First-principles data

Formula  Space group  Case  experimental value  Method  Remark  Result
Mg2PN3  Cmc21  -0.75% uniaxial strain along [001]  unstrained Mg2PN3 (Cmc21): band gap = 5.0 eV (powder, diffuse reflectance)  DFT-HSE06  -  calculated band gap 5.14 eV
BaGe2P2  R-3m, No. 166  -  -  rev-vdW-DF2  -  formation energy -0.44 eV per atom
NiRh2Ru7  P3m1, No. 156  -1.5% equibiaxial strain in (0001)  -  DFT-r2SCAN  -  calculated band gap 0.00 eV
PtLa  P63/mmc, No. 194  -  -  WC  -  bulk modulus 92 GPa
InRh7  Fm-3m, No. 225  -  -  DFT-r2SCAN  -  volume 14.3 Å³ per atom
CoPd5  R32  -  -  DFT (LDA)  -  magnetic moment 0.63 μB per atom
Pd2Sc7Te2  Imm2, No. 44  -  -  DFT-r2SCAN  doubtful: it includes the strain energy of another functional's geometry  formation energy -0.86 eV per atom
BiSn2TeSe3  C2, No. 5  -  -  vdW-DF-C09  -  density of states within about 0.4 eV of the Fermi level 0.305 states/eV per atom
Y5P4Sb  R-3m, No. 166  -4.5% equibiaxial strain in (10-10), other strain components zero  -  DFT-PBEsol  -  density of states within about 0.2 eV of the Fermi level 0.168 states/eV per atom; energy relative to the unstrained cell 67.88 meV/atom; mean in-plane stress, positive in tension -11.41 GPa
MoWNbSe6  Cm, No. 8  -3% equibiaxial strain in (010)  -  GFN1-xTB (tight binding)  -  density of states within about 0.2 eV of the Fermi level 0.783 states/eV per atom
Ti2CN  C2/m  +1.5% uniaxial strain along [100]  -  CHGNet 0.3.0 (machine-learned potential)  -  volume 9.9 Å³ per atom
Ba2UCrO6  P4/mmm  P4/mmm order with 67% unlike pairs  -  PBEsol+SOC  -  largest spin moment on one atom 2.666 μB; largest orbital moment on one atom, in size 0.684 μB; energy relative to the Fm-3m order 74.51 meV/atom
SrCoHgGa2  P4/mmm  -  -  PBEsol+DMFT  -  largest lasting moment of a d shell in the paramagnet 0.175 μB; largest instantaneous moment of a d shell 1.367 μB; mass enhancement of the quasiparticles 1.199
PdFeF6  R-3, No. 148  -  -  DFT-HSE06  -  magnetic moment 0.50 μB per atom
InSbSe2  R3m, No. 160  -  -  rVV10  -  volume 29.4 Å³ per atom
AlCaBr6  Fm-3m, No. 225  -  -  AM05  -  formation energy -1.33 eV per atom
K7Li5Sb4O16  P2  -  -  DFT-HSE06  -  electron effective mass 0.46 electron masses
SnRh2Np2  P4/mbm, No. 127  +1% [001] uniaxial strain  -  DFT-r2SCAN  -  volume 21.2 Å³ per atom
Sc2SbS  R-3m, No. 166  -  -  DFT-r2SCAN  -  bulk modulus 83 GPa
IrCo2Si2  P3m1, No. 156  -  -  BEEF-vdW  -  calculated band gap 0.00 eV
NiO  R-3m, No. 166  +0.75% [1-100] uniaxial strain  -  TM  -  magnetic moment 0.00 μB per atom
ThCs2I6  Fm-3m, No. 225  -  -  MS-B86bl  -  volume 59.3 Å³ per atom
ScI3  P63/m  started as P63  -  rVV10  -  energy relative to the P63/m structure 0.00 meV/atom
HfPbSiO5  C2/c, No. 15  lattice parameters set to CaHfSiO5 values  -  DFT-HSE06  -  calculated band gap 4.56 eV
TiHfO4  P-421m, No. 113  +1.6% equibiaxial strain in (001)  -  DFT-PBEsol  -  volume 11.6 Å³ per atom
C6H9N3Se2  P21, No. 4  -  -  rVV10  -  formation energy -0.03 eV per atom
U2SbN2  P-3m1  -  U2SbN2 (I4/mmm): volume = 18.67 Å³/atom (diffraction)  DFT-r2SCAN  -  volume 19.2 Å³ per atom
ZrHfO4  I41/a, No. 88  +0.5% equibiaxial strain in (001)  -  DFT-PBEsol  -  energy relative to the unstrained cell 0.854 meV/atom; mean in-plane stress, positive in tension 2.910 GPa
PtSn2ZrSe8  P2/m, No. 10  at 3 gigapascals  -  HSE12  -  calculated smallest direct gap 1.113 eV
Rb2CdGe  Cmcm  -  -  DFT-PBEsol  -  formation energy -0.11 eV per atom
AuSe2Br6  P-1, No. 2  at 1 gigapascals  -  rev-vdW-DF2  -  volume 29.1 Å³ per atom
ZnCaSi  P63/mmc, No. 194  -2.25% equibiaxial strain in (0001), other strain components zero  -  optPBE-vdW  -  density of states within about 0.2 eV of the Fermi level 0.258 states/eV per atom; energy relative to the unstrained cell 13.21 meV/atom; mean in-plane stress, positive in tension -4.375 GPa